First-principles data

BN (P6_3/mmc, hexagonal), +0.5% (0001) biaxial strain by rVV10 (remark: without LO-TO splitting) → maximum zone-center phonon frequency (no LO-TO splitting) 1302 1/cm; vs experimental value: unstrained BN (hexagonal, AA' stacking, P63/mmc): highest zone-centre phonon 1366 cm⁻¹ (Raman spectroscopy)
Li3VO4 (Pmn21) by PBEsol+D3(BJ) → direction-averaged optical dielectric constant 3.240, n∞ (orientational average) 1.800
CoB (Pnma, orthorhombic), -0.8% (001) biaxial strain by LDA → energy relative to the unstrained structure 1.679 meV per atom, avg. in-plane stress (+ = tension) -4.647 GPa
NiBr2, isolated sheet by SCAN → total magnetic moment per atom 0.67 Bohr magnetons per atom
Mg3ZnO4 (Cmmm), +0.5% uniaxial strain along [100] by HSE06@PBE → calculated direct band gap 5.040 eV
HfPt (Pm-3m), on the lattice of HfRu by GGA-PBEsol → bulk modulus 275 GPa
Li2AgNbO4 (P-6m2, hexagonal), pressurized to 8 GPa by GGA-PBE → calculated bandgap energy 0.00 eV
AuInF4 (Cmmm, orthorhombic) by B3LYP → calculated bandgap energy 1.76 eV
BaPbZr2O6 (P4/mmm, tetragonal), under uniaxial strain of -1.5% in the [110] direction by revPBE → energy relative to the unstrained structure 2.219 meV per atom, axial stress under uniaxial loading (tensile positive) -3.088 GPa
Li2CO3 (P6_3/mcm, hexagonal) by MACE-MPA-0 (machine-learned potential) → softest optical mode frequency at q = 0 (negative if unstable) 99.78 1/cm
ScZnTlC2 (P-4m2, tetragonal), pressurized to 20 GPa by GGA-PBE → (V − V0)/V0 -18.65 %
Li2PbMgAsPO8 (P3, trigonal) by HSE06 → calculated direct band gap 6.221 eV
ScCo6Ge6 (P6/mmm, hexagonal) by LDA → formation energy per atom -0.44 eV/atom
Y3Sc2In3N8 (Cm, monoclinic), biaxially strained by +3% in the (010) plane, cell otherwise fixed by r²SCAN → energy relative to the unstrained structure 29.30 meV per atom, avg. in-plane stress (+ = tension) 11.49 GPa
AgBO2 (P2_1/c, monoclinic) by BLYP → calculated direct band gap 1.247 eV
K3TaO8 (I-42m, tetragonal), +1.5% (001) biaxial strain by r²SCAN+D3(BJ)-ATM → cell volume per atom 15.1 Å^3/atom
InAlN2 (Pmc2_1, orthorhombic) by HSE06@PBE → calculated bandgap energy 2.52 eV; vs experimental value: Al0.5In0.5N (alloy, wurtzite, P63mc): optical gap 2.56 eV (film, sputtered on sapphire, degenerate n-type 10^20-10^21 cm-3, Burstein-Moss shifted)
TaNbN2 (Cm), +2.4% uniaxial strain along [001], other dimensions held by LDA → DOS near EF (about ±0.4 eV) 0.135 states/eV per atom, axial stress under uniaxial loading (tensile positive) 12.67 GPa
PbGe9 (Imm2, orthorhombic) by RPBE (remark: doubtful) → DOS near EF (about ±0.2 eV) 0.079 states/eV per atom
NbTiN2 (R3m, rhombohedral) by PET-OMAD-S (machine-learned potential) → elastic modulus C44 45.48 GPa, Poisson's ratio (Voigt–Reuss–Hill average) 0.399, polycrystalline longitudinal sound velocity 7.024 km/s, transverse acoustic velocity vT in polycrystalline form 2.876 km/s, θD from elastic constants 418.5 K
Au4CuAgSn6 (P3m1), +0.5% uniaxial strain along [0001] by revPBE → DOS near EF (about ±0.4 eV) 0.334 states/eV per atom
2H-LiNbS2, pressurized to 4 GPa by GW (G0W0@PBE) → calculated bandgap energy 1.07 eV
Zr2AlC MAX phase (P6_3/mmc, hexagonal) by PET-MAD-S 1.6 (machine-learned potential) → cell volume per atom 17.4 Å^3/atom
ramsdellite MnO2 by PBE+U → total magnetic moment per atom 0.00 Bohr magnetons per atom